Computed values

In2TeSe [Cm] was studied in rev-vdW-DF2, where its average volume per atom equals 33.1 Å3/atom.
Within PBE, ordered YSc$_{0.5}$In$_{0.5}$N$_{2}$ [R3m] is found to have an average volume per atom of 13.5 Å3/atom.
Hf$_{2}$PbSiO$_{8}$ [I$\bar{4}$m2] was studied in MACE-MPA-0+D3(BJ) (machine-learned potential), where its average volume per atom equals 12.4 Å3/atom.
bismuth oxybromide [Pnma] was studied in PBEsol, where its average volume per atom equals 21.4 Å3/atom. As measured, BiOBr (P4/nmm) has a volume of 20.64 Å³/atom (diffraction).
Within MACE-MPA-0 (machine-learned potential), ZrNb2CN2 [C2/m] is found to have an average volume per atom of 11.5 Å3/atom.
Within MACE-MPA-0+D3(BJ) (machine-learned potential), ordered Sc$_{0.5}$Al$_{0.25}$In$_{0.25}$N [Pmmm] is found to have an average volume per atom of 10.9 Å3/atom.
NiRuSi$_{4}$ [P4/mmm] was studied in PBEsol, where its average volume per atom equals 13.9 Å3/atom.
Within PET-OMAD-S (machine-learned potential), NaAgLi$_{2}$S$_{2}$ [P$\bar{4}$m2] is found to have an average volume per atom of 18.1 Å3/atom.
Within PBEsol, Fe$_{2}$MnPtNi$_{4}$ [Pmm2] is found to have an average volume per atom of 11.5 Å3/atom.
Within MACE-MPA-0 (machine-learned potential), CaBe2Ge2-type LaNi$_{2}$As$_{2}$ is found to have an average volume per atom of 17.3 Å3/atom.
Within WC, zinc blende gallium antimonide is found to have an average volume per atom of 28.5 Å3/atom.
Within MACE-MPA-0 (machine-learned potential), Al4AsPSb2 [Cm] is found to have an average volume per atom of 25.5 Å3/atom.
Within PET-OMat-S (machine-learned potential), FeCu$_{4}$Al$_{5}$ [P4/mmm] is found to have an average volume per atom of 12.9 Å3/atom.
tantalum phosphide [P6$_{3}$/mmc] was studied in PBEsol, where its average volume per atom equals 15.4 Å3/atom.
ZrPtS$_{4}$ [Imma] was studied in PET-MAD-S 1.6 (machine-learned potential), where its average volume per atom equals 21.8 Å3/atom.
hcp hafnium [P6$_{3}$/mmc] was studied in PET-OMat-S (machine-learned potential), where its average volume per atom equals 22.4 Å3/atom. Measurements on it find a volume of 22.38 Å³/atom (diffraction).
ordered InSe$_{0.5}$S$_{0.5}$ [R3m] was studied in LDA, where its average volume per atom equals 26.7 Å3/atom.
Within PET-OMAD-S (machine-learned potential), CdPbSSe [R3m] is found to have an average volume per atom of 23.8 Å3/atom.
B1 yttrium nitride was studied in PET-MAD-S 1.6 (machine-learned potential), where its average volume per atom equals 14.8 Å3/atom. Experiment gives it a volume of 14.50 Å³/atom (diffraction).
Within r²SCAN, Sr6GaBiO2 [P4/mmm] is found to have an average volume per atom of 27.0 Å3/atom.
Cd2ZnS2Se [P3m1] was studied in PBE, where its average volume per atom equals 25.1 Å3/atom.
MgYTl [P$\bar{6}$2m] was studied in PBE, where its average volume per atom equals 25.7 Å3/atom. Measurements on MgYTl (P-62m) find a volume of 24.92 Å³/atom (diffraction).
Within r2SCAN+D3(BJ)-ATM, ordered Mg$_{0.6}$Zn$_{0.4}$O [I4/mmm] is found to have an average volume per atom of 9.4 Å3/atom.
Within PBE, TeSe$_{2}$ [P1] is found to have an average volume per atom of 30.1 Å3/atom.
Within PBEsol, Si$_{4}$GeC$_{3}$ [P1] is found to have an average volume per atom of 13.3 Å3/atom.
Within PBE+D3(BJ), Ti$_{3}$MoW$_{2}$Se$_{12}$ [P$\bar{6}$2m] is found to have an average volume per atom of 20.4 Å3/atom.
ordered InP$_{0.75}$As$_{0.125}$Sb$_{0.125}$ [Cm] was studied in MACE-MPA-0 (machine-learned potential), where its average volume per atom equals 28.0 Å3/atom.
ordered NaCl$_{0.5}$Br$_{0.5}$ [R$\bar{3}$m] was studied in PBE, where its average volume per atom equals 25.1 Å3/atom.
ordered Sn$_{0.25}$Si$_{0.5}$Ge$_{0.25}$ [P3m1] was studied in r²SCAN, where its average volume per atom equals 24.2 Å3/atom.
Within r²SCAN, Cd$_{8}$Zn$_{3}$HgS$_{2}$Se$_{10}$ [P1] is found to have an average volume per atom of 26.7 Å3/atom.
Within MACE-MPA-0 (machine-learned potential), ordered Zn$_{0.25}$Cd$_{0.75}$O [Pm$\bar{3}$m] is found to have an average volume per atom of 12.9 Å3/atom.
Pb2TeSe [P4/mmm] was studied in r²SCAN, where its average volume per atom equals 32.4 Å3/atom.